Computed values

Task: estimate the PET-OMat-S (machine-learned potential) result for FeCoPt4Ni3 (Cm).
Answer: shear sound speed (polycrystalline) 2.498 km/s and Debye characteristic temperature from elastic data 351.8 K

Task: estimate the HSE06 result for a neutral Ni vacancy in BaIrNiAs2 (I-4m2) (25-atom cell, from the pure elements) (remark: doubtful: it includes the strain energy of another functional's geometry).
Answer: defect formation energy 0.6 eV

Q: What does HSE06 give for CeTi2O6 (P-31m)?
A: The atomic volume is 12 Å^3/atom.
Experiment gives CeTi2O6 (C2/c) a volume of 12.28 Å³/atom (diffraction).

Q: What does HISS give for Cu substituting for Fe (next to 3 Fe and 5 Si) in Fe2Si (P-3m1) (1 in 24)?
A: The mean density of states in a window of roughly ±0.4 eV centred on E_F is 0.257 states/eV per atom, the spin polarisation in the vicinity of the Fermi level is -25.95 %, the total spin magnetic moment of the cell is 54.65 Bohr magnetons and the largest single-site spin moment (m_max) is 3.070 Bohr magnetons.

Task: estimate the HISS result for a (110) slab of ordered GaP0.5As0.5 (thickness ≈ 10 Å, Sb substituted for the outermost As).
Answer: electron affinity (EA) 3.8 eV

Q: What does HSE06 give for the SrNiH6 (11-20) surface (R-3m) (9.3 Å thick film)?
A: The surface energy is 0.6 J/m^2.

Task: estimate the r2SCAN+rVV10+SOC result for Zn replacing Cu in K4Cu2SbBi (Amm2) (substitution level 1/8) (remark: doubtful: it includes the strain energy of another functional's geometry).
Answer: ΔE_sub 0.2 eV

Q: What does PBEsol give for Ga6Al2P5As3 (Pm)?
A: The computed largest energy gap near the Fermi level is 1.016 eV and the computed HOMO-LUMO energy gap ΔE_HL is 1.016 eV.

Task: estimate the PBEsol result for Al replacing Ga (site 1 of 3) in Sr2Ir3PtGa4 (P-4m2) (substitution level 1/16).
Answer: mean density of states in a window of roughly ±0.4 eV centred on E_F 0.378 states/eV per atom

Task: estimate the PET-OMat-S (machine-learned potential) result for Cd substituting for Mg (site 2 of 2) in Mg5Zn3O8 (I4/mmm) (1 in 10).
Answer: ΔE_sub 4.1 eV

Task: estimate the HISS result for Ta replacing Y (site 2 of 3) in B-type yttria (substitution level 1/18).
Answer: computed largest energy gap near the Fermi level 4.710 eV, computed HOMO-LUMO energy gap ΔE_HL 1.321 eV, total spin magnetic moment of the cell 2 Bohr magnetons and largest single-site spin moment (m_max) 0.797 Bohr magnetons
Experiment gives undoped Y2O3 (Ia-3) a band gap of 5.8 eV.

Task: estimate the HSE12s result for Cu4Ge2SeS5 (P1).
Answer: average electron effective mass 0.21 m_e

Task: estimate the MACE-MPA-0 (machine-learned potential) result for the Ir3Rh (100) surface (I4/mmm) (7.6 Å thick film).
Answer: surface energy 2.7 J/m^2

Q: What does PET-OMat-S (machine-learned potential) give for Au replacing Cu (site 5 of 5) in AgCu7 (P2/m) (substitution level 1/28)?
A: The ΔE_sub is -0.2 eV.

Task: estimate the HSE06 result for the Cu2Si (10-10) surface (P-62m) (15.9 Å thick film).
Answer: mean density of states in a window of roughly ±0.2 eV centred on E_F 0.255 states/eV per atom

Task: estimate the PBEsol result for the (100) surface of LaIrRhSnP (P4/nmm) (8.2 Å film).
Answer: mean density of states in a window of roughly ±0.2 eV centred on E_F 0.635 states/eV per atom

Q: What does r²SCAN give for the SnHgS2 (11-20) surface (P-3m1) (5.4 Å thick film)?
A: The surface energy is 0.4 J/m^2.

Task: estimate the HSE12 result for a neutral Sc vacancy in ScNi2Si (P63/mmc) (32-atom cell).
Answer: mean density of states in a window of roughly ±0.4 eV centred on E_F 0.346 states/eV per atom

Task: estimate the MS0 result for the B2NP (100) surface (Pmn2_1) (10.0 Å thick film).
Answer: ionization energy 5.6 eV

Task: estimate the rVV10 result for SnAu2F8 (P-1).
Answer: Hill shear modulus 11.24 GPa, E_VRH 29.97 GPa and Poisson's ratio from the Hill-averaged bulk and shear moduli 0.333

Task: estimate the PBEsol result for RhNi3Cu3 (Cm).
Answer: lattice parameter a 4.403 Å, lattice parameter b 2.544 Å, cell parameter along the c axis 14.38 Å, density 9.732 g/cm3, mean nearest-neighbour (NN) spacing 2.485 Å and average distance d_avg from Rh to the 12 nearest atoms 2.570 Å

Task: estimate the r²SCAN result for a neutral Lu antisite on the Y site in YLu2TaO7 (Cmcm) (44-site supercell).
Answer: average outward breathing displacement of the defect's nearest neighbours -0.018 Å and max. displacement of host atoms 0.035 Å

Task: estimate the rVV10 result for ZrNb2MoS8 (Pmm2) (remark: doubtful: two programs disagree under rVV10).
Answer: total magnetic moment per atom 0.1 μB per atom

Q: What does PBEsol give for Ni replacing Ag in CsAgO (I4/mmm) (substitution level 1/12)?
A: The total spin magnetic moment of the cell is 1 Bohr magnetons and the largest single-site spin moment (m_max) is 0.759 Bohr magnetons.